Computed values

orthorhombic caesium sulfate | PET-OMAD, harmonic, on a structure that the potential relaxed and DFT didn't (remark: without LO-TO splitting) | ω_max(Γ) 1110 cm-1
zinc-blende cuprous bromide | r2SCAN+rVV10 (remark: without LO-TO splitting) | ω_max(Γ) 141 cm-1 [measured: highest zone-centre phonon 138 cm⁻¹ (single crystal, 80 K, Raman)]
fluorite-type SrCl2 (space group Fm-3m) | revPBE+D3 (remark: without LO-TO splitting) | ω_max(Γ) 183 cm-1
rock-salt EuSe (space group Fm-3m) | rev-vdW-DF2 (remark: without LO-TO splitting) | ω_max(Γ) 145 cm-1 [measured: zone-centre TO phonon 127.8 cm⁻¹ (cubic, 300 K, IR measurement)]
ilmenite-type nickel(II) titanate | PET-OMat, harmonic, on a structure that the potential relaxed and DFT didn't (remark: without LO-TO splitting) | ω_max(Γ) 682 cm-1 [measured: highest zone-centre phonon 705 cm⁻¹ (powder, Raman spectroscopy)]
NaCl-type lithium iodide | PET-OMat, harmonic, on a structure that the potential relaxed and DFT didn't (remark: without LO-TO splitting) | ω_max(Γ) 121 cm-1 [measured: LiI (Fm-3m): highest zone-centre phonon 144 cm⁻¹ (film, far-infrared transmission)]
fluorite cadmium(II) fluoride | PBE+D3 (remark: without LO-TO splitting) | ω_max(Γ) 296 cm-1 [measured: highest zone-centre phonon 315 cm⁻¹ (300 K, Raman scattering)]
gallium(III) nitride | optB86b-vdW (remark: without LO-TO splitting) | ω_max(Γ) 668 cm-1 [measured: highest zone-centre phonon 692 cm⁻¹ (300 K, inelastic x-ray scattering)]
gallium antimonide | r2SCAN0 (remark: without LO-TO splitting) | ω_max(Γ) 233 cm-1 [measured: highest zone-centre phonon 226 cm⁻¹ (by Raman scattering, on a bulk sample)]
rutile SnO2 (space group P42/mnm) | PET-OMat, harmonic, on a structure that the potential relaxed and DFT didn't (remark: without LO-TO splitting) | ω_max(Γ) 704 cm-1 [measured: highest zone-centre phonon 773 cm⁻¹ (rutile (cassiterite), Raman)]
tetragonal BiOBr (space group P4/nmm) | r2SCAN+rVV10 (remark: without LO-TO splitting) | ω_max(Γ) 472 cm-1
scheelite-type strontium tungstate | RPBE (remark: without LO-TO splitting) | ω_max(Γ) 891 cm-1 [measured: highest zone-centre phonon 921 cm⁻¹ (room-temperature Raman scattering)]
portlandite (slaked lime) | vdW-DF2 (remark: without LO-TO splitting) | ω_max(Γ) 3622 cm-1 [measured: highest zone-centre phonon 3645 cm⁻¹ (brucite type, powder, infrared spectroscopy)]
cesium hexaiodostannate (space group Fm-3m, #225) | B3LYP (remark: without LO-TO splitting) | ω_max(Γ) 147 cm-1
vanadium aluminum carbide MAX phase | PBE+D3 (remark: without LO-TO splitting) | ω_max(Γ) 719 cm-1
potassium triniobate (space group Cmcm, #63) | vdW-DF3-opt2 (remark: without LO-TO splitting) | ω_max(Γ) 968 cm-1
wurtzite AlN (space group P63mc) | HSE (remark: without LO-TO splitting) | ω_max(Γ) 745 cm-1 [measured: AlN (F-43m): highest zone-centre phonon 646 cm⁻¹ (film, infrared spectroscopic ellipsometry)]
titanium aluminum carbide 312 (space group P6_3/mmc, #194) | r2SCAN, harmonic (remark: without LO-TO splitting) | ω_max(Γ) 672 cm-1 [measured: highest zone-centre phonon 663.2 cm⁻¹ (Raman scattering)]
cubic cobalt monoxide (space group Fm-3m, #225) | rVV10 (remark: without LO-TO splitting) | ω_max(Γ) 363 cm-1 [measured: highest zone-centre phonon 335.7 cm⁻¹ (rocksalt, paramagnetic, single crystal, 295 K, infrared reflectivity)]
cubic zirconium dioxide (space group Fm-3m, #225) | BEEF-vdW (remark: without LO-TO splitting) | ω_max(Γ) 549 cm-1 [measured: ZrO2 (monoclinic, P21/c): highest zone-centre phonon 757 cm⁻¹ (highest Raman-active mode, Raman spectroscopy)]
B1 chromium mononitride | GGA-PBEsol (remark: without LO-TO splitting) | ω_max(Γ) 551 cm-1 [measured: CrN (Fm-3m): highest zone-centre phonon 403 cm⁻¹ (film, 300 K, far-infrared ellipsometry)]
rock-salt calcium sulphide (space group Fm-3m, #225) | GGA-PBE (remark: without LO-TO splitting) | ω_max(Γ) 215 cm-1 [measured: highest zone-centre phonon 229 cm⁻¹ (single crystal, infrared reflection)]
monazite-type lanthanum vanadate | B3LYP (remark: without LO-TO splitting) | ω_max(Γ) 900 cm-1 [measured: highest zone-centre phonon 881 cm⁻¹ (monazite, infrared)]
rock-salt lithium chloride (space group Fm-3m, #225) | r2SCANh (remark: without LO-TO splitting) | ω_max(Γ) 192 cm-1 [measured: LiCl (Fm-3m): highest zone-centre phonon 201 cm⁻¹ (film, far-infrared transmission)]
lithium hydride (space group Fm-3m, #225) | MS2 (remark: without LO-TO splitting) | ω_max(Γ) 631 cm-1 [measured: highest zone-centre phonon 592 cm⁻¹ (zone-centre TO phonon)]
Ta4AlC3 MAX phase | r2SCAN0 (remark: without LO-TO splitting) | ω_max(Γ) 732 cm-1 [measured: highest zone-centre phonon 685 cm⁻¹ (α, highest Raman-active mode, E1g, Raman spectroscopy)]
delafossite CuGaO2 (space group R-3m) | rVV10 (remark: without LO-TO splitting) | ω_max(Γ) 673 cm-1 [measured: highest zone-centre phonon 729 cm⁻¹ (rhombohedral delafossite, Raman spectroscopy)]
stannite CZTSe | PBEsol, harmonic, on the crystal relaxed again in that (remark: without LO-TO splitting) | ω_max(Γ) 223 cm-1 [measured: Cu2ZnSnSe4 (I-4): highest zone-centre phonon 236 cm⁻¹ (powder, Raman)]
spinel zinc cobaltite | PBE+U (remark: without LO-TO splitting) | ω_max(Γ) 683 cm-1 [measured: ZnCo2O4 (spinel, Fd-3m): highest zone-centre phonon 686.31 cm⁻¹ (A1g, Raman-active modes only, cation-disordered electrodeposited film)]
antimony selenoiodide (space group Pnma, #62) | optB86b-vdW (remark: without LO-TO splitting) | ω_max(Γ) 203 cm-1 [measured: SbSeI (Pnma): highest zone-centre phonon 207 cm⁻¹ (film, Raman)]
skutterudite CoAs3 (space group Im-3) | r2SCAN0 (remark: without LO-TO splitting) | ω_max(Γ) 343 cm-1
zirconium trisulfide (space group P2_1/m, #11) | PBE0 (remark: without LO-TO splitting) | ω_max(Γ) 561 cm-1 [measured: highest zone-centre phonon 530 cm⁻¹ (298 K, Ag mode, Raman)]